{"formula": "In2PtSc(001) surface", "sg": "No. 63", "case": "film thickness 11.4 Å", "xc": "PBEsol", "E_surf [J/m^2]": 1.3}
{"formula": "Ag2CaSe2(11-20) surface", "sg": "No. 164", "case": "film thickness 4.3 Å", "xc": "mBEEF", "computed band gap E_g [eV]": 1.6}
{"formula": "RhFeTa4(101) surface", "sg": "No. 124", "case": "film thickness 3.9 Å", "xc": "HSE06", "remark": "doubtful: it includes the strain energy of another functional's geometry", "E_surf [J/m^2]": 2.8}
{"formula": "GaAlTe5", "sg": "No. 82", "xc": "PBEsol+D3(BJ)", "E_f [eV/atom]": -0.2}
{"formula": "AlSbSe4", "sg": "No. 12", "xc": "r²SCAN+D3(BJ)", "electronic DOS in a window of about ±0.4 eV centered on the Fermi energy [states/eV per atom]": 0.454}
{"formula": "InCo2Ti2(100) surface", "sg": "No. 127", "case": "film thickness 10.5 Å", "xc": "r²SCAN", "E_surf [J/m^2]": 1.9}
{"formula": "ordered CsK0.5Rb0.5Te2Se", "sg": "No. 8", "xc": "PET-OMAD-S (machine-learned potential)", "remark": "doubtful: it relaxed to a cell whose proportions differ from the given one's by over 8%", "E_f [eV/atom]": -0.7}
{"formula": "SnInAu", "sg": "No. 8", "case": "Cd_{In} defect (site 2 of 4), 1 of 12 replaced", "xc": "LDA", "electronic DOS in a window of about ±0.4 eV centered on the Fermi energy [states/eV per atom]": 0.370}
{"formula": "V4SrO10", "sg": "No. 2", "case": "Pd_{V} defect (site 2 of 4), 1 of 8 replaced", "xc": "B3PW91", "computed gap between the highest occupied and lowest unoccupied levels [eV]": 1.525, "M_tot per cell [Bohr magnetons]": 2.999, "maximum site-projected spin moment [Bohr magnetons]": 0.936}
{"formula": "In2Co3O8", "sg": "No. 12", "xc": "r²SCAN", "lattice parameter a [angstrom]": 10.37, "b lattice parameter [angstrom]": 5.723, "c lattice constant [angstrom]": 4.834}
{"formula": "Cu3Pt", "sg": "No. 69", "xc": "HSE06", "cell volume per atom [Å³ per atom]": 13}
{"formula": "HfTi2N3", "sg": "P4/nmm", "case": "neutral Ti-on-Hf antisite, 48-atom cell", "xc": "MS1", "electronic DOS in a window of about ±0.4 eV centered on the Fermi energy [states/eV per atom]": 0.387}
{"formula": "La3MgO", "sg": "No. 221", "case": "V_{Mg} (q = 0) defect, 40-atom simulation cell", "xc": "TASK", "electronic DOS in a window of about ±0.4 eV centered on the Fermi energy [states/eV per atom]": 0.785}
{"formula": "AlNiNO(101) surface", "sg": "No. 129", "case": "film thickness 15.6 Å", "xc": "r²SCAN", "electronic DOS in a window of about ±0.2 eV centered on the Fermi energy [states/eV per atom]": 0.257}
{"formula": "Mo2CrRuN4", "sg": "P-3m1", "case": "C substituting for N (next to 3 Mo and 3 Ru), 1 in 16", "xc": "mBEEF", "remark": "doubtful: it includes the strain energy of another functional's geometry", "energy of substitution [eV]": -2.2}
{"formula": "Zn2RuHf3", "sg": "No. 123", "xc": "r²SCAN+SOC", "electronic DOS in a window of about ±0.2 eV centered on the Fermi energy [states/eV per atom]": 0.282}
{"formula": "CuRh5", "sg": "No. 123", "xc": "HSE06", "electronic DOS in a window of about ±0.2 eV centered on the Fermi energy [states/eV per atom]": 0.879}
{"formula": "Ta6VC7", "sg": "R-3m", "case": "W substituting for Ta (site 1 of 3), 16.7% W", "xc": "SCAN", "electronic DOS in a window of about ±0.4 eV centered on the Fermi energy [states/eV per atom]": 0.364}
{"formula": "V3Al", "sg": "P4/mmm", "case": "(110) surface, 6.5 Å film", "xc": "PBEsol", "computed band gap E_g [eV]": 0.0, "measured": "bulk V3Al (phase not stated): band gap = 0 eV (a metal, no gap)"}
{"formula": "PdLi2Br6", "sg": "No. 162", "xc": "M05-2X", "computed largest gap near E_F [eV]": 4.738, "computed gap between the highest occupied and lowest unoccupied levels [eV]": 4.738}
{"formula": "barium metastannate(11-20) surface", "sg": "No. 148", "case": "film thickness 11.4 Å", "xc": "PBEsol", "computed band gap E_g [eV]": 2.5, "measured": "bulk BaSnO3 (cubic perovskite, Pm-3m): band gap = 2.97 eV (single crystal, 300 K, STEM-EELS)"}
{"formula": "hafnium(IV) silicate", "sg": "No. 141", "case": "Re_{Hf} defect, 1 of 8 replaced", "xc": "LDA", "computed largest gap near E_F [eV]": 2.309, "computed gap between the highest occupied and lowest unoccupied levels [eV]": 0.090, "measured": "undoped HfSiO4 (amorphous): band gap = 6.0 eV"}
{"formula": "CuZrSi(001) surface", "sg": "No. 62", "case": "film thickness 3.6 Å", "xc": "r²SCAN", "average nearest-neighbor distance [angstrom]": 2.436, "extent of the slab's atomic coordinates along the surface normal [angstrom]": 2.277, "shortest nearest-neighbor distance [angstrom]": 2.297}
{"formula": "ordered VSnS1.5Se2.5", "sg": "No. 8", "xc": "PET-OMat-S (machine-learned potential)", "remark": "doubtful: it includes the strain energy of another functional's geometry", "E_f [eV/atom]": -0.5}
{"formula": "AlNi3La2Ge4", "sg": "No. 115", "xc": "r²SCAN", "electronic DOS in a window of about ±0.4 eV centered on the Fermi energy [states/eV per atom]": 0.390}
{"formula": "AlY2MgN", "sg": "No. 123", "case": "Mg_{Y} (q = 0) defect, 40 atoms per supercell, pure elements as reference", "xc": "LDA", "remark": "doubtful: it includes the strain energy of another functional's geometry", "defect formation energy [eV]": 1.8}
{"formula": "fergusonite lutetium orthoniobate", "sg": "No. 15", "xc": "PBEsol", "hole effective mass (harmonic mean over directions) [m₀]": 1.740}
{"formula": "SnMn3C", "sg": "No. 221", "xc": "r²SCAN", "lattice parameter a [angstrom]": 4.146, "measured": "a = 3.997 Å (cubic antiperovskite, 300 K, powder XRD)"}
{"formula": "columbite-type tin(IV) oxide", "case": "Ru_{Sn} defect, 1 of 8 replaced", "xc": "r²SCAN", "lattice parameter a [angstrom]": 4.694, "b lattice parameter [angstrom]": 5.721, "c lattice constant [angstrom]": 5.242, "average of the 6 shortest interatomic distances from the doping site [angstrom]": 2.009, "per-atom volume change ΔV/V_0 [%]": -1.121}
{"formula": "juangodoyite CuNa2C2O6", "sg": "No. 14", "case": "Li_{Na} defect, 1 of 8 replaced", "xc": "DSH", "remark": "doubtful", "computed largest gap near E_F [eV]": 8.104}
{"formula": "γ-TiAl", "sg": "P4/mmm", "case": "In substituting for Ti, 1 in 16", "xc": "PET-MAD-S 1.6 (machine-learned potential)", "energy of substitution [eV]": 1.0}
{"formula": "Al2IrRu3Ta2(110) surface", "sg": "No. 99", "case": "film thickness 8.7 Å", "xc": "r²SCAN", "electronic DOS in a window of about ±0.2 eV centered on the Fermi energy [states/eV per atom]": 0.445}